First-principles data

HSE06 predicts that Zn replacing Ga (site 1 of 7) in AlGa7P8 (space group #160) (1/21 substitution) (remark: doubtful: a label or description may not fit the structure that was computed) has a calculated widest gap near the Fermi level of 1.987 eV.
WC gives In2Al5GeSb6 (space group P1) (far pair) (remark: doubtful: the cells may differ in a second way, such as a distortion that only some of them made, so their differences needn't come from the stated change) a calculated widest gap near the Fermi level of 0.716 eV.
HSE06 predicts that Bi substituting for Sn in SnGeN2 (space group Ima2) (1 in 8) (remark: doubtful) has a calculated widest gap near the Fermi level of 0.851 eV, a net spin moment of the cell of 0.000 μB and a largest spin moment on one atom of 0.000 μB.
HSE06 gives Cs2NaAuF6 (space group I4/mmm) a calculated widest gap near the Fermi level of 3.199 eV and a calculated gap between filled and empty levels of 3.078 eV.
HSE06 gives P replacing Ge in HfGeO4 (space group #88) (1/8 substitution) a calculated widest gap near the Fermi level of 5.751 eV and a calculated gap between filled and empty levels of 0.000 eV.
HSE06+D3(BJ) gives Ga8TeSe4S3 (space group #156) a calculated widest gap near the Fermi level of 1.105 eV and a calculated gap between filled and empty levels of 1.105 eV.
Experimentally, WNiO4 (P2/c) has a band gap of 3.0 eV (monoclinic wolframite, powder, 300 K, optical absorption) and an ordered moment of 2.25 μB (for Ni, by neutron diffraction, on a single crystal). HISS gives monoclinic WNiO4 (remark: not the ground state) a calculated widest gap near the Fermi level of 4.513 eV, a calculated gap between filled and empty levels of 4.513 eV and a largest spin moment on one atom of 1.782 μB.
HSE06 predicts that K2Li3I5 (space group C2/m) has a calculated widest gap near the Fermi level of 4.921 eV and a calculated gap between filled and empty levels of 4.921 eV.
HSEsol gives a neutral vacancy on the Te sublattice (site 1 of 4) in Zn2Cd5Se3Te4 (space group #1) (periodic cell with 28 atoms) a calculated widest gap near the Fermi level of 1.724 eV and a calculated gap between filled and empty levels of 1.724 eV.
HSE06 predicts that GaRbH2 (space group #62) has a calculated widest gap near the Fermi level of 2.099 eV and a calculated gap between filled and empty levels of 2.099 eV.
DD-r2SCANH gives the neutral O interstitial in ZrNa2F6 (space group #162) (periodic cell with 27 atoms) a calculated widest gap near the Fermi level of 10.85 eV and a calculated gap between filled and empty levels of 10.85 eV.
HISS gives neutral antisite As on the Ga sublattice (site 2 of 4) in Ga8PAs7 (space group #42) (periodic cell with 32 atoms) a calculated widest gap near the Fermi level of 0.658 eV and a calculated gap between filled and empty levels of 0.658 eV.
In the lab, undoped InAgS2 (chalcopyrite, I-42d) shows a band gap of 1.9 eV (298 K, low-temperature form). LDA predicts that Na replacing Ag in chalcopyrite InAgS2 (space group #122) (10% Na-doped) has a calculated widest gap near the Fermi level of 0.372 eV and a calculated gap between filled and empty levels of 0.372 eV.
Experimentally, undoped BAs (cubic (zinc blende), F-43m) has a band gap of 1.82 eV (single crystal, 300 K, UV-visible absorption). PBEsol0 gives In substituting for B in cubic BAs (space group F-43m) (1 in 27) a calculated widest gap near the Fermi level of 2.270 eV and a calculated gap between filled and empty levels of 2.270 eV.
HSE06 predicts that delta-SrSiO3 has a calculated widest gap near the Fermi level of 6.209 eV and a calculated gap between filled and empty levels of 6.209 eV.
HSE06+D3(BJ) gives Bi4ScSbTe9 (space group #8) a calculated widest gap near the Fermi level of 1.046 eV and a calculated gap between filled and empty levels of 1.046 eV.